Calculated properties

C₄NTiZr₄ (Imm2, #44) was studied in DFT (r2SCAN), where its cell volume per atom equals 12 Å3/atom.
gold oxide (Au₃O₄) (P2₁/c, #14) was studied in DFT-PBEsol, where its cell volume per atom equals 14 Å3/atom.
Within DFT (r2SCAN), chromium(III) nitride (I4/m, #87) is found to have a cell volume per atom of 11 Å3/atom. Experiment gives CrN (Fm-3m) a volume of 8.92 Å³/atom (diffraction).
Within DFT-PBEsol, hafnium platinum nickel silicide (Hf₂PtNiSi₂) (R3m, #160) is found to have a cell volume per atom of 17 Å3/atom.
cadmium mercury sulfide (Cd₅Hg₇S₁₂) (Pm, #6) was studied in Stillinger-Weber (force field), where its cell volume per atom equals 25 Å3/atom.
caesium manganese bromide (P6₃/mmc, #194) was studied in DFT (r2SCAN) (remark: not the ground state), where its cell volume per atom equals 33 Å3/atom. Experimentally, CsMnBr3 (P63/mmc) has a volume of 32.76 Å³/atom (diffraction).
CaNNiP (P4/nmm, #129) was studied in DFT (r2SCAN), where its cell volume per atom equals 13 Å3/atom.
Within PET-OMat-S (machine-learned potential), the Pt-Ag compound PtAg (R3̄m, #166) is found to have a cell volume per atom of 16 Å3/atom.
Ba₄GeO₈Si (Pm, #6) was studied in DFT (LDA), where its cell volume per atom equals 17 Å3/atom.
the V-Fe-Zn compound VFe₂Zn₃ (P4/mmm, #123) was studied in HISS (remark: doubtful: the cell isn't fully relaxed), where its cell volume per atom equals 14 Å3/atom.
the Ag-Pd-Sn compound Ag₃Pd₂Sn (C2, #5) was studied in DFT (r2SCAN), where its cell volume per atom equals 17 Å3/atom.
Within r2SCAN+D3(BJ)-ATM, InTaO4 (Cmmm) is found to have a cell volume per atom of 12 Å3/atom. As measured, InTaO4 (P2/c) has a volume of 11.98 Å³/atom (diffraction).
Within DFT (r2SCAN), Al7GaN4P4 (P1) is found to have a cell volume per atom of 15 Å3/atom.
rubidium silver mercury selenide (RbAgHgSe₂) (I4̄m2, #119) was studied in r2SCAN+rVV10, where its cell volume per atom equals 27 Å3/atom.
Within rigid-ion Morse (force field), Ba2SnTiO6 (Fm-3m) is found to have a cell volume per atom of 13 Å3/atom.
Br₄Cs₂I₂Th (I4/mmm, #139) was studied in BEEF-vdW, where its cell volume per atom equals 47 Å3/atom.
Within DFT-PBEsol, hafnium gold nitride (Hf₃AuN) (Pm3̄m, #221) is found to have a cell volume per atom of 17 Å3/atom.
the Ti-Fe-Ir compound Ti₄Fe₃Ir (P4/mmm, #123) was studied in DFT (r2SCAN) (remark: doubtful), where its cell volume per atom equals 14 Å3/atom.
Mg2Ge2PSb3 (C2) was studied in PET-OMat-S (machine-learned potential), where its cell volume per atom equals 30 Å3/atom.
Pb₂SeSn₂Te₃ (C2/m, #12) was studied in DFT (r2SCAN), where its cell volume per atom equals 32 Å3/atom.
Ga₃Ge₂IrScY₂ (Amm2, #38) was studied in DFT (r2SCAN), where its cell volume per atom equals 19 Å3/atom.
Within DFT-PBEsol, indium monobismuthide (P4/nmm, #129) is found to have a cell volume per atom of 29 Å3/atom. Experimentally, InBi (P4/nmm) has a volume of 29.88 Å³/atom (diffraction).
Al₂Cu₄Nb₃Rh₄Ti₃ (Fmm2, #42) was studied in PET-OMAD-S (machine-learned potential), where its cell volume per atom equals 14 Å3/atom.
Within DFT (r2SCAN), AgCu6 (Immm) is found to have a cell volume per atom of 12 Å3/atom.
Within DFT (r2SCAN), the In-Sn-Bi compound InSnBi (P3m1, #156) is found to have a cell volume per atom of 29 Å3/atom.
the V-Zn-Pt compound VZnPt₇ (Imm2, #44) was studied in DFT (r2SCAN), where its cell volume per atom equals 15 Å3/atom.
Within PET-OMat-S (machine-learned potential), W3Ta2NbPt6 (C2/m) is found to have a cell volume per atom of 16 Å3/atom.
the Ca-Pd-In compound CaPdIn₂ (Cmcm, #63) was studied in DFT-PBEsol, where its cell volume per atom equals 22 Å3/atom.
AgGa2AsS2 (F222) was studied in DFT-PBEsol, where its cell volume per atom equals 22 Å3/atom.
ordered Sn₀.₂₅Si₀.₂₅Ge₀.₅ (Pmc2₁, #26) was studied in PET-MAD-S 1.6 (machine-learned potential), where its cell volume per atom equals 25 Å3/atom.
Within DFT-PBEsol, zirconium aluminum arsenide (Zr₄AlAs) (P4/mcc, #124) is found to have a cell volume per atom of 20 Å3/atom.
Ba2CN2Br2 (C2/m) was studied in DFT (LDA), where its cell volume per atom equals 25 Å3/atom.